Calculated properties

## barium vanadium iridium phosphide BaVIr₅P₂ [P4/mmm, #123]
GGA-PBE results
cell volume per atom: 17.3 Å^3/atom

## Cs2Rb5Tl2Br9 [Amm2]
r2SCAN+rVV10 results
cell volume per atom: 44.6 Å^3/atom

## TlPb₂CmTe₄ [I4/mmm, #139]
r²SCAN results
cell volume per atom: 35.0 Å^3/atom

## lithium thallium cadmium chloride LiTlCdCl₄ [Cmc2₁, #36]
r²SCAN results
cell volume per atom: 25.5 Å^3/atom

## lithium mercury chloride Li₂HgCl₄ [I-4, #82]
HSEsol results
cell volume per atom: 24.6 Å^3/atom

## Hg₄TeI₂ [Fmm2, #42]
rev-vdW-DF2 results
cell volume per atom: 34.5 Å^3/atom

## lithium rhenium iodide Li₂ReI₆ [P-62m, #189]
r2SCAN+rVV10 results
cell volume per atom: 32.7 Å^3/atom

## orthorhombic barium digermanide
r²SCAN results
cell volume per atom: 30.6 Å^3/atom
experimental value: BaGe2 (I41/amd): volume = 27.93 Å³/atom (diffraction)

## palladium(II) bromide [C2/m, #12]
r2SCAN+rVV10 results
cell volume per atom: 26.7 Å^3/atom
experimental value: PdBr2 (C2/c): volume = 27.39 Å³/atom (diffraction)

## Ca₅Pt₃Au₂ intermetallic [P4/mmm, #123]
r²SCAN results
cell volume per atom: 21.9 Å^3/atom

## sodium borohydride [P6₃mc, #186]
r²SCAN results
cell volume per atom: 9.8 Å^3/atom

## lanthanum nickel palladium phosphide LaNiPdP₂ [I-4m2, #119], spin polarization neglected
r²SCAN results
cell volume per atom: 16.5 Å^3/atom

## cesium zinc selenide Cs₂Zn₃Se₄ [Ibam, #72]
HSE results
cell volume per atom: 29.4 Å^3/atom

## sodium ditellurite [C2/c, #15]
r2SCAN+rVV10 results
cell volume per atom: 14.7 Å^3/atom
experimental value: volume = 15.02 Å³/atom (diffraction)

## barium copper sulfur fluoride [P4/nmm, #129]
r2SCANh results
cell volume per atom: 19.0 Å^3/atom

## CdSb [Pbca]
r2SCAN+rVV10 results
cell volume per atom: 28.8 Å^3/atom
experimental value: volume = 28.46 Å³/atom (diffraction)